Computed values

HfSiO4 in P2
functional: DFT-PBE
computed smallest valence-to-conduction band gap at the same k-point: 4.825 eV

InAlN2 in P3m1, uniaxially strained by +0.5% along [0001]
functional: DFT-PBE
computed smallest valence-to-conduction band gap at the same k-point: 0.937 eV
expt.: Al0.5In0.5N (alloy, wurtzite, P63mc): optical gap = 2.56 eV (film, sputtered on sapphire, degenerate n-type 10^20-10^21 cm-3, Burstein-Moss shifted)

PbZrO3 in Amm2, -3% biaxial strain in the (001) plane, other dimensions held
functional: HSE06@PBE
computed smallest valence-to-conduction band gap at the same k-point: 4.013 eV

zinc-blende GaP in F-43m
functional: GW (G0W0 from PBE)
computed smallest valence-to-conduction band gap at the same k-point: 2.764 eV
expt.: smallest direct gap = 2.78 eV (zincblende, 300 K, at zone centre)

Na2VNbO6 in Fm-3m
functional: hybrid DFT (HSE06)
computed smallest valence-to-conduction band gap at the same k-point: 1.738 eV

gamma-Ge3N4 in Fd-3m
functional: DFT-PBE
computed smallest valence-to-conduction band gap at the same k-point: 2.211 eV

GaAlN2 in Pmc21, uniaxially strained by -2% along [010]
functional: hybrid DFT (HSE06)
computed smallest valence-to-conduction band gap at the same k-point: 4.406 eV

Ge2STe in Cm
functional: GW (G0W0 from PBE)
computed smallest valence-to-conduction band gap at the same k-point: 0.578 eV

NaTlZn2Br6 in Pmm2, P = 5 GPa
functional: HSE06@PBE
computed smallest valence-to-conduction band gap at the same k-point: 3.783 eV

CoIrCl6, atomically thin sheet, in-plane strain: +1.5%, biaxial
functional: HSE03
computed smallest valence-to-conduction band gap at the same k-point: 2.175 eV

Ga5P2As3 in Imm2
functional: PBE0
computed smallest valence-to-conduction band gap at the same k-point: 2.469 eV
expt.: GaAs0.6P0.4 (alloy, F-43m): band gap = 1.91 eV (300 K)

β-Si3N4, initial space group P63/m
functional: vdW-DF
computed smallest valence-to-conduction band gap at the same k-point: 4.457 eV
expt.: Si3N4 (cubic spinel, Fd-3m): band gap = 4.8 eV (powder, soft X-ray absorption and emission spectroscopy)

Al6PAs5 in P3m1
functional: DFT (r2SCAN)
computed smallest valence-to-conduction band gap at the same k-point: 2.542 eV

CsMnI3 in P63/mmc
functional: hybrid DFT (HSE06)
computed smallest valence-to-conduction band gap at the same k-point: 4.009 eV
max. atomic spin moment m_s: 4.530 μB
expt.: ordered moment = 3.7 μB (powder, for Mn, neutron diffraction)

MgPbO2 in P4/nmm, uniaxially strained by +0.8% along [001]
functional: HSE06@PBE
computed smallest valence-to-conduction band gap at the same k-point: 2.856 eV

CuPt-ordered GaAlAs2, uniaxially strained by -1.5% along [0001]
functional: HSE03
computed smallest valence-to-conduction band gap at the same k-point: 1.558 eV